Simulation summary

Compound	Symmetry	System	Functional	Remark	Result	measured
PbSn3Ag2As6	P1, No. 1	-	hybrid DFT (HSE06)	-	E_form -0.01 eV/atom	-
AlPdGd	P-62m, No. 189	-	DFT-PBEsol	-	cell volume per atom 19.7 Å3/atom	-
InAlS3	P63/mmc	+2% biaxial strain in the (10-10) plane	DFT (r2SCAN)	-	calculated minimum direct energy gap 1.679 eV	-
Cu5Pt7	P3m1	-	EAM (force field)	without LO-TO splitting	top zone-centre optical mode 268 cm⁻¹	-
InCuI4	C2/m, No. 12	-	r2SCAN+D3(BJ)	-	E_form -0.65 eV/atom	-
VAg3Sc3Te8	R-3m, No. 166	-	PBEsol+SOC	-	magnetic moment 0.11 Bohr magnetons per atom	-
MgRb2Br2Cl2	I4/mmm, No. 139	on the lattice of Cs2MgBr2Cl2	DFT (LDA)	-	electron band mass 0.34 m_0	-
Ni4Pt7	P-1, No. 2	-	DFT (r2SCAN)	doubtful: it includes the strain energy of another functional's geometry	E_form -0.08 eV/atom	-
Ge3Si2C	P3m1	+2% biaxial strain in the (10-10) plane	LAK	-	average DOS within approximately ±0.4 eV of the Fermi level 0.080 states/eV per atom	-
Mo2Zr2CN3	Imm2, No. 44	-	DFT (r2SCAN)	doubtful: it includes the strain energy of another functional's geometry	E_form -0.81 eV/atom	-
InCaAsSe	R3m, No. 160	-	DFT (LDA)	doubtful: it includes the strain energy of another functional's geometry	E_form -0.86 eV/atom	-
BaHfPb2O6	F-43m	-	DD-RSH-CAM	-	threshold energy for strong absorption (10 per micrometer) 5.736 eV; optical reflectance for 589 nm light 13.12 %; index of refraction at 589 nm 2.135; optical constant k at λ = 589 nm 0.000; index of refraction at 193 nm 2.850; optical constant k at λ = 193 nm 1.026	-
CuPdPtCo	F-43m, No. 216	-	HSE12s	-	average DOS within approximately ±0.2 eV of the Fermi level 0.511 states/eV per atom; spin polarization P close to the Fermi level -67.47 %; largest atomic spin magnetic moment 2.375 Bohr magnetons	-
Au2InSb	Pm, No. 6	-	MACE-MPA-0 (machine-learned potential)	-	cell volume per atom 22.7 Å3/atom	-
Ni3Pt4Pd	I4/mmm, No. 139	-	BEEF-vdW	-	magnetic moment 0.52 Bohr magnetons per atom	-
SrPtSn2Ge	I4mm	-	PET-OMat-S (machine-learned potential)	without LO-TO splitting	top zone-centre optical mode 199 cm⁻¹	-
GaCoFeRu	F-43m, No. 216	-	PBEsol+SOC	-	average DOS within approximately ±0.2 eV of the Fermi level 0.751 states/eV per atom; largest atomic spin magnetic moment 2.767 Bohr magnetons; highest atom-resolved orbital moment m_L in absolute value 0.068 Bohr magnetons	-
V10SrO15	Cmce, No. 64	+1% uniaxial strain along [010]	DFT (r2SCAN)	doubtful	magnetic moment 0.20 Bohr magnetons per atom	-
GeTiO3	P4mm, No. 99	at 8 GPa	DFT-PBEsol	-	cell volume per atom 11.3 Å3/atom	-
SnPb4SeTe4	I4/mmm, No. 139	-	DFT-PBEsol	doubtful: the gap is so narrow that the bands may be inverted	electron band mass 0.16 m_0	-
Au2Pt9Mn	P4/mmm, No. 123	-	DFT (LDA)	-	calculated bandgap 0.00 eV	-
ZnRuLa	P-62m, No. 189	-	MS2	-	average DOS within approximately ±0.2 eV of the Fermi level 0.575 states/eV per atom	-
Co2Pt2PdNi	P4mm	+1.5% biaxial strain in the (001) plane	mBEEF	-	average DOS within approximately ±0.2 eV of the Fermi level 0.866 states/eV per atom; spin polarization P close to the Fermi level -66.26 %; largest atomic spin magnetic moment 2.145 Bohr magnetons	-
indium monotelluride-II	-	at 1.5 GPa	PET-MAD-S 1.6 (machine-learned potential)	-	polycrystalline P-wave velocity 3.128 km/s; transverse sound velocity v_t of the polycrystalline aggregate 1.594 km/s; elastic Debye temperature θ_D 172.6 K	InTe (I4/mcm) at ambient pressure: Debye temperature 169 K (single crystal, calorimetric, T^3 term of the specific heat)